Simulation summary

crystal & space group & theory & remark & net magnetic moment [μB/atom] & measured \\
\hline
Au2Ga & Cmc21 & r²SCAN & - & 0.00 & - \\
Ni$_{7}$B$_{3}$ & P6$_{3}$mc, No. 186 & r2SCAN+rVV10 & - & 0.00 & - \\
Ga$_{2}$GeTe & I$\bar{4}$2d, No. 122 & r2SCAN+rVV10 & - & 0.00 & - \\
Cu3Au-type Pt$_{3}$Sn & - & r2SCAN+rVV10 & - & 0.00 & - \\
Co$_{2}$FeGa & Fm$\bar{3}$m, No. 225 & r²SCAN & - & 1.29 & saturation moment per atom = 1.26 μB \\
AgCuIn$_{2}$Te$_{4}$ & I$\bar{4}$, No. 82 & HSE06+D3 & - & 0.00 & - \\
TiNi$_{4}$P$_{2}$ & P4$_{2}$/mnm, No. 136 & r²SCAN & the magnetic order is undecided & 0.10 & - \\
CaMg$_{8}$Hg$_{3}$Zn$_{4}$S$_{16}$ & I$\bar{4}$m2, No. 119 & r2SCANh & - & 0.00 & - \\
Pd$_{2}$Be & I4/mmm, No. 139 & GGA-PBEsol & - & 0.00 & - \\
Hf$_{3}$V$_{3}$N & Fd$\bar{3}$m, No. 227 & r2SCAN+rVV10 & - & 0.01 & - \\
BaGaN & Cmcm, No. 63 & r2SCAN+rVV10 & - & 0.00 & - \\
Ba$_{5}$Ga$_{6}$O$_{14}$ & Cmc2$_{1}$, No. 36 & HSE & - & 0.00 & - \\